First-principles data

monoclinic Br1 H1 K2 O1 (P21/m), (0 1 0)-oriented surface, t_film = 4.2 Å by r2SCAN -> surface energy 0.27 J/m2
triclinic Li6 Nb1 O8 Ta1 (P-1) by MACE-MPA-0 (machine-learned potential) -> elastic Debye temperature 471.3 K
orthorhombic Mn1 Ni5 (Cmmm), (0 1 0)-oriented surface, t_film = 10.5 Å by LDA (remark: doubtful: it includes the strain energy of another functional's geometry) -> surface energy 3.04 J/m2
monoclinic Cd3 Se2 Te2 Zn1 (Pm), S-for-Se substitution (S_Se) (next to 3 Cd and 1 Zn), site fraction 1/8 by r²SCAN+SOC (remark: doubtful: it includes the strain energy of another functional's geometry) -> substitution energy -0.06 eV
YPdZn (P-62m), (10-10) surface, 12.5 Å film by r²SCAN+D3(BJ) -> surface energy 1.71 J/m2
orthorhombic perovskite SrSnO3 (Pnma) by r2SCAN -> volume 13.3 Å³/atom [experiment: volume = 13.13 Å³/atom (diffraction)]
tetragonal Ag2 In1 Y5 (I4/mcm), neutral Y-site vacancy (V_Y) (14-fold site), 32-atom host supercell, chemical potentials taken from the elemental phases by HSE06 (remark: doubtful: it includes the strain energy of another functional's geometry) -> formation energy 1.62 eV
rhombohedral Am1 Sb1 (R-3m), Pb-for-Sb substitution (Pb_Sb), site fraction 1/14 by MS-PBEl (remark: doubtful: it includes the strain energy of another functional's geometry) -> substitution energy 1.32 eV
Ti2MoAu (P4/mmm), neutral Ti-on-Mo antisite, 32-atom cell, from the pure elements by PBEsol -> formation energy 0.40 eV
tetragonal Co1 Pt2 Zr1 (P4/mmm) by r²SCAN+rVV10 -> density of states within about 0.4 eV of the Fermi level 0.389 states/eV per atom, spin polarisation near the Fermi level -57.71 %, largest spin moment on one atom 1.306 μB
Nb5Mn (P4/mmm) by MACE-MPA-0 (machine-learned potential) -> volume 17.0 Å³/atom
tetragonal C1 La5 S4 (I4/m), (1 1 0)-oriented surface, t_film = 6.4 Å by vdW-DF2 (remark: doubtful: it includes the strain energy of another functional's geometry) -> surface energy 0.81 J/m2
orthorhombic Ag1 Sb1 Se1 (Pnma) by LDA (remark: doubtful: it includes the strain energy of another functional's geometry) -> formation energy 0.06 eV/atom
tetragonal Al2 Ge1 N4 Zn1 (I-42m), B-for-Ge substitution (B_Ge), site fraction 1/5 by r²SCANh -> theoretical widest gap near the Fermi level 3.670 eV, theoretical gap between filled and empty levels 0.000 eV, net spin moment of the cell 1 μB, largest spin moment on one atom 0.130 μB
rhombohedral Ge1 Ni1 O3 (R-3), (11-20)-oriented surface, t_film = 4.9 Å by HSE03 -> ionization potential 7.64 eV
orthorhombic Mo1 N3 Y1 (Ama2) by PET-OMat-S (machine-learned potential) -> volume 14.8 Å³/atom
orthorhombic Sn1 Zr2 (Pnma), (1 0 0)-oriented surface, t_film = 11.8 Å by r2SCAN -> density of states within about 0.2 eV of the Fermi level 1.022 states/eV per atom
Mg2YSnN (P4/mmm), neutral N vacancy, 30-atom cell by PBEsol -> density of states within about 0.4 eV of the Fermi level 0.207 states/eV per atom
tetragonal Al2 Mg1 O4 (I41/amd), H-for-O substitution (H_O), site fraction 1/16 by TASK -> net spin moment of the cell 0.996 μB, largest spin moment on one atom 0.119 μB
Ba2S (P4/nmm), neutral Ba interstitial, 24-atom cell, S-rich by SCAN+rVV10 (remark: doubtful: it includes the strain energy of another functional's geometry) -> formation energy 4.08 eV
trigonal Al1 Mg3 Pt2 Y3 (P31m), neutral Mg-on-Al antisite (Mg_Al), 54-atom host supercell by r2SCAN -> mean outward shift of the defect site's first shell of neighbours 0.066 Å, largest shift of a host atom 0.089 Å
tetragonal P3 Pd4 Sb1 Sr2 (P-4m2), Sn-for-Sb substitution (Sn_Sb), site fraction 1/4 by rMS-RPBEl -> density of states within about 0.4 eV of the Fermi level 0.491 states/eV per atom
hexagonal Ga2 Hf1 Pt4 Y1 (P-6m2), (11-20)-oriented surface, t_film = 8.6 Å by PET-OMat-S (machine-learned potential) -> surface energy 1.36 J/m2
orthorhombic Ba1 H4 Ni1 Sr1 (Cmcm) by PET-OMat-S (machine-learned potential) -> volume 16.2 Å³/atom
tetragonal Cu1 S4 Zr2 (I41/amd), Cd-for-Cu substitution (Cd_Cu), site fraction 1/4 by r2SCAN -> lattice constant a 7.433 Å, lattice constant c 10.48 Å, mean distance from the doped site to its 4 nearest neighbours 2.466 Å, change in volume per atom 2.812 %
orthorhombic As2 W1 (Cmc21), (0 1 0)-oriented surface, t_film = 17.6 Å by LDA -> density of states within about 0.2 eV of the Fermi level 0.367 states/eV per atom
tetragonal Ag1 Ga1 O4 Zn2 (I-42m) by SevenNet-0 (machine-learned potential) -> lowest optical phonon at the zone centre (negative if imaginary) 66.56 cm⁻¹
orthorhombic O5 V2 (Fdd2), neutral O-site vacancy (v_O) (site 3 of 3), 28-site supercell, μ_O at the O-rich limit by r2SCAN -> formation energy 2.27 eV
orthorhombic B2 Cr1 Mo1 (Amm2) by LAK -> theoretical band gap 0.00 eV
orthorhombic Ge3 Y2 (Immm), neutral native Y interstitial (Y_i), 25-site supercell, μ_Y at the Y-rich limit by PET-OMat-S (machine-learned potential) -> formation energy 1.11 eV
tetragonal Ge4 Ta1 Zr5 (P4/m), neutral Zr-site vacancy (V_Zr) (6-fold site), 30-atom host supercell by r2SCAN -> density of states within about 0.4 eV of the Fermi level 0.602 states/eV per atom
trigonal Sb1 Se2 (P-3m1), freestanding sheet, number of layers: 3 by r²SCAN+D3(BJ) -> work function 5.42 eV